DFT results

HSE06@PBE predicts that antifluorite lithium telluride (-4.5% uniaxial strain parallel to [001]) has a computed VBM–CBM gap of 2.81 eV.

PET-OMat-S+D3(BJ) (machine-learned potential) gives Sb₄SeTe₅ (space group #1) an atomic volume of 30.8 Å3/atom.

PBE+D3(BJ) gives In₃Ga₅TeSe₇ (space group #8) ((100)-plane biaxial strain: +2.4%, cell clamped out of plane) an avg. NN distance rNN of 2.542 Å, a shortest Te–X distance (X in the first shell) of 2.660 Å and a maximum first-shell bond length around tellurium of 2.820 Å.

MACE-MPA-0 (machine-learned potential) predicts that fcc elemental silver has a polycrystalline longitudinal sound velocity of 3.437 km s⁻¹, a speed of sound (shear waves, polycrystal) of 1.624 km s⁻¹ and a θD^el of 207.6 K. When Ag (Fm-3m) is measured, the longitudinal speed of sound is 3.6 km/s (isotropic), the transverse speed of sound is 1.61 km/s (polycrystal, 295 K) and the Debye temperature is 225 K (compiled low-temperature limit).

PET-OMAD-S (machine-learned potential) predicts that hafnium zirconium nitride (HfZr₂N₃) (space group #63) ((001) plane strained biaxially by -2%) has an atomic volume of 11.3 Å3/atom.

HSE03 predicts that a sheet of MgCdBr4 has a computed minimum direct band gap of 4.602 eV.

PBEsol gives ZrGe2SiTe8 (space group C2/m) an electronic DOS in a window of about ±0.4 eV centered on the Fermi energy of 0.556 states/eV per atom.

PBEsol predicts that calcium iodide (space group #58) (+0.8% uniaxial strain parallel to [010]) has a static relative permittivity of 7.8.

HSE06@PBE gives calcium zirconium oxide (space group #156) ((0001)-plane biaxial strain: +2%, cell clamped out of plane) a computed VBM–CBM gap of 5.47 eV.

PET-OMAD-S+D3(BJ) (machine-learned potential) predicts that Be3ZnO4 (space group Amm2) has an atomic volume of 8.2 Å3/atom.

PBE predicts that hexagonal tungsten mononitride (space group #187) (remark: without LO-TO splitting) has an ω_max(Γ) of 461 cm⁻¹.

r2SCAN gives the Nb-Mo-Rh-Co compound NbMoRhCo (space group #47) (P = 7.5 GPa) an electronic DOS in a window of about ±0.2 eV centered on the Fermi energy of 0.795 states/eV per atom and a mean magnitude of the group velocity on the Fermi surface of 5.316 10⁵ m/s.

PET-OMat-S (machine-learned potential) gives Cu (space group Fm-3m) an atomic volume of 11.8 Å3/atom. Measurements on Cu (Fm-3m) find a volume of 11.81 Å³/atom (diffraction).

rev-vdW-DF2 gives GaB₃N₂As₂ (space group #156) an atomic volume of 13.0 Å3/atom.

LDA predicts that B₂AsSb (space group #156) has a computed VBM–CBM gap of 0.58 eV.

SCAN gives potassium molybdenum oxide (KMo₂O₄) (space group #227) (remark: not the ground state) a largest single-site spin moment (m_max) of 2.241 μ_B.

PBEsol predicts that Al₃As₂Sb (space group #156) (lattice parameters set to Al₃P₂Sb values) has an elastic constant C33 of 152.8 GPa, an elastic constant C44 of 29.14 GPa, a Poisson's ratio (Voigt–Reuss–Hill average) of 0.327, a polycrystalline longitudinal sound velocity of 5.623 km s⁻¹, a speed of sound (shear waves, polycrystal) of 2.854 km s⁻¹ and a θD^el of 334.1 K.

HSE03 predicts that yttrium indium aluminum nitride (Y₂In₃AlN₆) (space group #8) has a computed minimum direct band gap of 1.385 eV.

PBEsol gives manganese phosphide (space group #194) (lattice parameters set to MnAs values) an avg. NN distance rNN of 2.459 Å and a mean distance d_avg of the 6 nearest atoms from the P site of 2.459 Å.

GW (G₀W₀@PBE) gives SnSi₃C₄ (space group #215) (-3.6% uniaxial strain parallel to [111]) a computed minimum direct band gap of 2.298 eV.

LDA gives yttrium scandium gallium nitride (YScGaN₃) (space group #44) (P = 5 GPa) a computed minimum direct band gap of 1.474 eV.

r2SCAN gives cadmium iron fluoride (CdFeF₅) (space group #14) a largest single-site spin moment (m_max) of 4.270 μ_B.

PET-MAD-S 1.6 (machine-learned potential) gives thallium sodium lead iodide (TlNaPb₂I₆) (space group #123) (remark: without LO-TO splitting) an ω_max(Γ) of 128 cm⁻¹.

PET-MAD-S 1.6 (machine-learned potential) predicts that In₃P₂As (space group #44) has a configurational energy (Pmm2 ordering taken as zero) of -1.643 meV/atom.

PBEsol predicts that a nanosheet of hafnium vanadium sulfide (HfVS₄) has an electronic DOS in a window of about ±0.2 eV centered on the Fermi energy of 0.468 states/eV per atom, a spin polarization around the Fermi energy of 80.15 % and a largest single-site spin moment (m_max) of 0.962 μ_B.

PET-OMat-S (machine-learned potential) gives MgHg₃S₃Se (space group #160) an atomic volume of 26.9 Å3/atom.

PBE predicts that cadmium ruthenium platinum carbide (Cd₆RuPtC₂) (space group #123) has a magnetic moment of 0.10 Bohr magnetons per atom.

LDA predicts that SiSn (space group Pmma) has an atomic volume of 26.2 Å3/atom.

PBEsol gives niobium tungsten chromium nitride (Nb₂WCrN₂) (space group #99) an electronic DOS in a window of about ±0.2 eV centered on the Fermi energy of 0.316 states/eV per atom.

PBEsol predicts that MgCdSSe (space group #160) has a length of lattice vector a of 4.163 Å, a unit-cell parameter c of 20.27 Å, a crystal density of 4.055 g/cm³, an avg. NN distance rNN of 2.494 Å, a shortest S–X distance (X in the first shell) of 2.440 Å and a maximum first-shell bond length around sulfur of 2.542 Å.

LDA predicts that Li3Zn (space group Fm-3m) has an electronic DOS in a window of about ±0.2 eV centered on the Fermi energy of 0.433 states/eV per atom, a mean magnitude of the group velocity on the Fermi surface of 7.597 10⁵ m/s, a Hill shear modulus of 12.09 GPa, an aggregate Young's modulus Y (VRH) of 32.10 GPa, an elastic constant C11 of 35.04 GPa and an elastic constant C12 of 29.01 GPa.

PET-MAD-S 1.6 (machine-learned potential) predicts that the Hg-Ba-Bi compound HgBaBi (space group #187) (remark: without LO-TO splitting) has an ω_max(Γ) of 93 cm⁻¹.